DFT results

VMnLi2O4 (Imma) by r2SCAN+U -> computed band gap Eg 0.62 eV
W2LuLiO8 (P2/c) by DD-r2SCANH with spin-orbit coupling -> computed band gap Eg 6.00 eV
Zr5Pt3 (P63/mcm) by DFT (PBE) -> computed band gap Eg 0.00 eV; vs measured: band gap = 0 eV (a metal, no gap)
AgRbCsBr3 (Cmcm) by HSEsol -> computed band gap Eg 3.89 eV
V2Cd2BaO8 (P-3) by HSE06 hybrid DFT -> computed band gap Eg 5.21 eV
AlInLi2Se4 (Pc) by HSE06 hybrid DFT -> computed band gap Eg 3.22 eV
Bi2Au3K3 (I-43m) by HSE06 hybrid DFT -> computed band gap Eg 0.52 eV
ZrSr3As2S2 (R-3m) by HSE06 hybrid DFT -> computed band gap Eg 0.29 eV
YCa2F7 (P-1) by r2SCAN meta-GGA -> computed band gap Eg 8.21 eV
TiSr2SiN4 (I-4) by HSE06 hybrid DFT -> computed band gap Eg 3.87 eV
YBa2AsO6 (Fm-3m) by HSE06 hybrid DFT -> computed band gap Eg 5.37 eV
AlCo2Th2 (C2/c) by r2SCAN meta-GGA -> computed band gap Eg 0.00 eV